DFT results

[DFT (PBEsol)] FePTi(10-10) [P-62m, No. 189], slab thickness = 5.1 Å: surface energy = 2.9 J/m2
[HSE12] TlHfS2F [P21/m], (010) surface, 7.3 Å film (remark: doubtful: it includes the strain energy of another functional's geometry): surface energy = 0.4 J/m2
[r2SCAN+rVV10] Cr2K2O8Pb [R-3m, No. 166], neutral Cr vacancy (VCr), 26-atom cell, μi = μi(pure element): formation energy = 11.2 eV
[BEEF-vdW] Ti2NbC2N [I4mm]: density of states within about 0.4 eV of the Fermi level = 0.347 states/eV per atom
[HSE06 hybrid DFT] Sr3Fe2O7 [I4/mmm]: largest spin moment on one atom = 3.617 μB; vs experiment: ordered moment 3.58 μB (for Fe, give or take 0.11, the in-plane moment of an elliptical helix, smaller along c, at 10 K, by neutron diffraction, on a single crystal)
[HSE06 hybrid DFT] C4Fe3LuMnSc [C2, No. 5]: formation energy = 0.3 eV/atom
[BLYP] InSb2Se(010) [P-1, No. 2], slab thickness = 14.0 Å (remark: doubtful: it includes the strain energy of another functional's geometry): surface energy = -0.3 J/m2
[r2SCAN meta-GGA] Cs4SSe [R-3m, No. 166], neutral Cs vacancy (VCs) (10-fold site), 24-atom cell, μi = μi(pure element): formation energy = 2.7 eV
[DFT-LDA] Cd2Mg2S7Zn3 [P1, No. 1], neutral Mg self-interstitial (Mg_i), 28-atom cell, μi = μi(pure element) (remark: doubtful: it includes the strain energy of another functional's geometry): formation energy = 1.2 eV
[r2SCAN+D3(BJ)] VSn2S5Se [Cm], sheet, 2 layers (remark: doubtful): ionization energy = 6.3 eV
[r2SCAN meta-GGA] orthorhombic PtSi [Pnma, No. 62], Fe substituting for Pt (FePt), 1 of 16 replaced: substitution energy = 0.7 eV
[r2SCAN meta-GGA] I3K2Rb [Immm, No. 71]: lattice constant a = 5.082 Å, lattice constant b = 7.212 Å, lattice constant c = 15.28 Å
[PET-OMat-S (machine-learned potential)] Cu3Se2Te2V [Cmm2, No. 35], Bi substituting for Te (Bi_Te), 1 of 8 replaced: substitution energy = 1.5 eV
[vdW-DF-C09] Ba2IP [R-3m, No. 166]: computed band gap = 1.6 eV
[DFT (PBEsol)] Ag2Ge3SiSn2Te8 [C2/m, No. 12]: volume = 26 Å³/atom
[DFT (PBEsol)] N3Sc2Zr(10-10) [P-3m1, No. 164], slab thickness = 13.8 Å: density of states within about 0.2 eV of the Fermi level = 0.230 states/eV per atom